When an I substitutional on S (I_S) (4-fold site) in Bi2OS2 [No. 67] (1-in-12 replacement) is calculated with r2SCAN+D4, the calculated largest eigenvalue gap in the neighborhood of the Fermi level is 0.968 eV and the calculated energy gap between occupied and unoccupied states is 0.000 eV. Measurements on Bi2OS2 (P4/nmm) find an optical gap of 0.99 eV (from a Tauc plot that assumes a direct transition, at an unstated temperature, by diffuse reflectance, on a powder). When the neutral Li interstitial (Li_i) in RaWF6 [No. 166] (supercell of 24 atoms) is calculated with r2SCAN+SOC, the calculated largest eigenvalue gap in the neighborhood of the Fermi level is 5.330 eV and the calculated energy gap between occupied and unoccupied states is 0.000 eV. We ran DFT-HSE06 on a C substitutional on Ga (C_Ga) in chalcopyrite CuGaS2 [No. 122] (doped with 25% carbon) and found that its calculated largest eigenvalue gap in the neighborhood of the Fermi level is 1.120 eV, its calculated energy gap between occupied and unoccupied states is 1.120 eV, its total magnetization of the cell is 1 Bohr magnetons and its maximum local spin moment is 0.375 Bohr magnetons. In the lab, undoped CuGaS2 (chalcopyrite, I-42d) shows a band gap of 2.43 eV (direct). We ran DD-r2SCANH on a Cu substitutional on Sc (Cu_Sc) in wolframite-type ScTaO4 [No. 13] (1-in-4 replacement) and found that its calculated largest eigenvalue gap in the neighborhood of the Fermi level is 3.010 eV, its calculated energy gap between occupied and unoccupied states is 2.894 eV, its total magnetization of the cell is 2 Bohr magnetons and its maximum local spin moment is 1.186 Bohr magnetons.